Calculated properties

a (010)-oriented Ca1 K2 S4 Sn2 surface [C2/m] (film 4.0 angstroms in thickness) was studied in GGA-PBEsol, where its ionization potential (IP) equals 4.65 eV.

Within HSEsol, a (010)-oriented Ba1 Bi1 Cu1 Se3 surface [P2₁/m] (film 8.3 angstroms in thickness) (remark: doubtful: it includes the strain energy of another functional's geometry) is found to have a specific surface energy of 0.46 J m-2.

Within optB88-vdW, a (110)-oriented Cu1 Mg1 Pd1 Zr1 surface [F-43m] (film 9.1 angstroms in thickness) is found to have a work function of 3.84 eV.

A substitutional Pb impurity at the Li site (Pb_Li) (next to 6 Cl) in Br1 Cl3 Li4 [Pm-3m] (1 in every 32 substituted) was studied in mTASK, where its reflectivity at 589 nm equals 5.548 %, its refractive index at a wavelength of 589 nm equals 1.616, its optical constant k at λ = 589 nm equals 0.000, its refractive index at a wavelength of 193 nm equals 1.772 and its optical constant k at λ = 193 nm equals 0.046.

Within r²SCAN, a substitutional Ba impurity at the Sr site (Ba_Sr) in As1 Sb1 Sr4 [P4/mmm] (1 in every 16 substituted) is found to have a mean density of states in a window of roughly ±0.4 eV centred on E_F of 0.471 states/eV per atom.

Ag1 Au1 O5 Ru1 [Imm2] was studied in rev-vdW-DF2, where its energy of mixing ΔE_mix (reference states: RuAg₂O₅ and RuAu₂O₅, both in space group I4mm) equals -51.94 meV/atom.

Pd10Pb2BiSb [I4/mmm] was studied in GGA-PBEsol, where its mean density of states in a window of roughly ±0.4 eV centred on E_F equals 0.377 states/eV per atom and its energy of mixing ΔE_mix (reference states: Pd₅PbSb and Pd₅PbBi, both in space group P4/mmm) equals 6.200 meV/atom.

Al2 Ba2 Pt1 [R-3m] was studied in PET-OMAD-S (machine-learned potential) (remark: without LO-TO splitting), where its maximum zone-center phonon frequency (no LO-TO splitting) equals 326 1/cm.

V3WRh8 [C2/m] was studied in HSE (remark: doubtful: it includes the strain energy of another functional's geometry), where its energy of mixing ΔE_mix (reference states: WRh₂ and VRh₂, both in space group I4/mmm) equals -1.652 meV/atom.

A substitutional Au impurity at the Se site (Au_Se) (site 2 of 2) in Ga1 Se1 [P-6m2] (1 in every 16 substituted) was studied in GGA-PBEsol (remark: doubtful: the moment doesn't fit the electron count, so bands are partly filled on this k-mesh), where its total spin magnetic moment of the cell equals 0.765 Bohr magnetons and its maximum atom-resolved spin moment equals 0.152 Bohr magnetons.

A (100) film of BaMgGa3 (about 14 Å thick, with Al for the outermost Ga) was studied in r²SCAN, where its mean density of states in a window of roughly ±0.2 eV centred on E_F equals 0.420 states/eV per atom.

A substitutional Si impurity at the P site (Si_P) in Hf1 P2 S6 [Fdd2] (1 in every 8 substituted) was studied in r2SCAN+D3(BJ)-ATM, where its computed max. energy gap near E_F equals 2.490 eV and its computed electronic gap between occupied and empty levels equals 0.000 eV.

A substitutional Sb impurity at the S site (Sb_S) (site 2 of 5) in Pt2 S5 Se3 Sn2 [Pm] (1 in every 10 substituted) was studied in rVV10, where its computed electronic gap between occupied and empty levels equals 0.000 eV.

Within GGA-PBEsol, a (100)-oriented Co2 Si2 Y1 surface [I4/mmm] (film 9.6 angstroms in thickness) is found to have a mean density of states in a window of roughly ±0.2 eV centred on E_F of 0.767 states/eV per atom.

As measured, ZnTe (F-43m) has a volume of 28.22 Å³/atom (diffraction). ZnTe [P6422] was studied in GGA-PBEsol, where its cell volume per atom equals 25.1 Å3/atom.

Fr2 Ni1 O2 [I4/mmm] was studied in r2SCAN+rVV10, where its maximum atom-resolved spin moment equals 1.308 Bohr magnetons.

Ge2 Ru2 Sc1 [I4/mmm] was studied in vdW-DF-cx, where its mean density of states in a window of roughly ±0.4 eV centred on E_F equals 0.591 states/eV per atom, its isotropic shear modulus μ (Hill approximation) equals 40.32 GPa, its modulus of elasticity (Hill average) equals 111.2 GPa, its elastic stiffness coefficient c11 equals 195.7 GPa, its elastic stiffness coefficient c12 equals 124.5 GPa and its elastic stiffness coefficient c13 equals 132.1 GPa.

Within r²SCAN, a substitutional N impurity at the S site (N_S) in Ge1 S1 Sc2 [R-3m] (1 in every 7 substituted) is found to have a unit-cell edge length a of 3.713 Å, a c lattice constant of 18.90 Å, a mean dopant–neighbour distance over the 6 closest atoms of 2.410 Å and an atomic volume change ΔΩ/Ω_0 of -3.536 %.

Within r²SCAN, a neutral Sr monovacancy (V_Sr) in Ag4 Pd1 Sr1 [F-43m] (24-site supercell) is found to have a mean density of states in a window of roughly ±0.4 eV centred on E_F of 0.270 states/eV per atom.

Within AM05, a (100)-oriented Ba1 Ga6 Mg2 surface [Immm] (film 6.5 angstroms in thickness) is found to have a mean density of states in a window of roughly ±0.2 eV centred on E_F of 0.524 states/eV per atom.

Al1 C2 Fe2 Ga1 La4 [I4/mmm] was studied in HSE, where its computed band-gap energy equals 0.00 eV.

The (10-10) surface of BaRhPt2Ga4 [R-3m] (3.7 Å film) was studied in HSE (remark: doubtful: it includes the strain energy of another functional's geometry), where its specific surface energy equals 1.12 J m-2.

Within HSE, a substitutional K impurity at the Sr site (K_Sr) in P2 Rh1 Ru1 Sr1 [I-4m2] (1 in every 5 substituted) is found to have a mean density of states in a window of roughly ±0.4 eV centred on E_F of 0.210 states/eV per atom.

Within Hartree-Fock, C3 Ca1 Mg1 [Pmn2₁] is found to have a compression modulus of 72 GPa.

a (100)-oriented Au1 Ba1 Ga2 Mg1 surface [Imm2] (film 8.9 angstroms in thickness) was studied in DFT-LDA, where its work function equals 3.60 eV.

A substitutional Te impurity at the S site (Te_S) in Br1 Co2 Na5 S4 [Imm2] (1 in every 12 substituted) was studied in HSE, where its computed max. energy gap near E_F equals 3.275 eV, its computed electronic gap between occupied and empty levels equals 3.275 eV, its total spin magnetic moment of the cell equals 0.000 Bohr magnetons and its maximum atom-resolved spin moment equals 2.546 Bohr magnetons.

Br substituting for S (site 3 of 4) in PbSn3S4 [Pm] (1 in 16) was studied in mBEEF (remark: doubtful: it includes the strain energy of another functional's geometry), where its energy of substitution equals 0.45 eV.

Within MS2, a substitutional Nb impurity at the Al site (Nb_Al) (site 3 of 3) in Al4 C1 O4 [Cmc2₁] (12.5% Nb-doped) is found to have a computed max. energy gap near E_F of 1.991 eV and a computed electronic gap between occupied and empty levels of 0.751 eV.

a (110)-oriented Co4 Ga3 Ge1 surface [P4/mmm] (film 10.0 angstroms in thickness) was studied in HSE12, where its computed band-gap energy equals 0.00 eV.

a (010)-oriented Ge3 Mo1 Ni2 surface [Pmc2₁] (film 8.8 angstroms in thickness) was studied in r²SCAN, where its work function equals 4.17 eV.

a (110)-oriented P1 Pt1 Ru1 surface [F-43m] (film 11.8 angstroms in thickness) was studied in GGA-PBEsol (remark: doubtful), where its mean density of states in a window of roughly ±0.2 eV centred on E_F equals 0.541 states/eV per atom.

Within HSE, a neutral B vacancy in YFeB [P4/nmm] (24-atom cell) is found to have a mean density of states in a window of roughly ±0.4 eV centred on E_F of 0.448 states/eV per atom, a spin polarisation of the electronic states near the Fermi level of -15.03 %, a total spin magnetic moment of the cell of 12.57 Bohr magnetons and a maximum atom-resolved spin moment of 2.265 Bohr magnetons.